PoO2 (Fm-3m): theory against experiment

Density. Calculations give 10.16 g/cm³ with r2SCAN0, 9.87 g/cm³ with r2SCAN+U, 9.69 g/cm³ with B3LYP, 10.03 g/cm³ with PBE0, 9.95 g/cm³ with r2SCAN+D4, 10 g/cm³ with r2SCANh, 10.03 g/cm³ with HSE06, 9.87 g/cm³ with r2SCAN and 9.95 g/cm³ with r2SCAN+rVV10. Experiment gives 8.9 g/cm³ (cubic, 298 K).

Formation energy. Calculations give -0.956 eV/atom with r2SCANh, -0.871 eV/atom with r2SCAN0, -0.847 eV/atom with PBE0, -1.017 eV/atom with r2SCAN, -0.82 eV/atom with HSE06, -1.088 eV/atom with r2SCAN+D4, -1.116 eV/atom with r2SCAN+U, -0.863 eV/atom with B3LYP and -1.104 eV/atom with r2SCAN+rVV10. In the lab it is -60 kcal/mol, or -0.867 eV/atom (formation enthalpy, 298 K) and -252 kJ/mol, or -0.871 eV/atom (formation enthalpy, cubic, 298.15 K).

Lattice constant a. Calculations give 5.453 Å with r2SCAN and 5.425 Å with HSE06. Measurements give 5.687 Å (α, fluorite), 5.637 Å (fluorite type), 5.59 Å (fluorite type) and 5.626 Å (α, cubic fluorite type, 83 K).

Volume. Calculations give 13.3 Å³/atom with HSE06, 13.12 Å³/atom with r2SCAN0, 13.56 Å³/atom with PET-MAD-S 1.6 (machine-learned potential), 13.67 Å³/atom with LDA, 13.51 Å³/atom with r2SCAN+U, 13.4 Å³/atom with r2SCAN+rVV10, 13.51 Å³/atom with r2SCAN, 13.4 Å³/atom with r2SCAN+D4, 13.45 Å³/atom with PET-MAD-S 1.6+D3(BJ) (machine-learned potential), 13.3 Å³/atom with PBE0, 13.18 Å³/atom with HISS+SOC, 13.34 Å³/atom with SOGGA, 13.34 Å³/atom with r2SCANh and 13.47 Å³/atom with PBEsol. In the lab it is 14.93 Å³/atom (diffraction) and 15.33 Å³/atom (diffraction).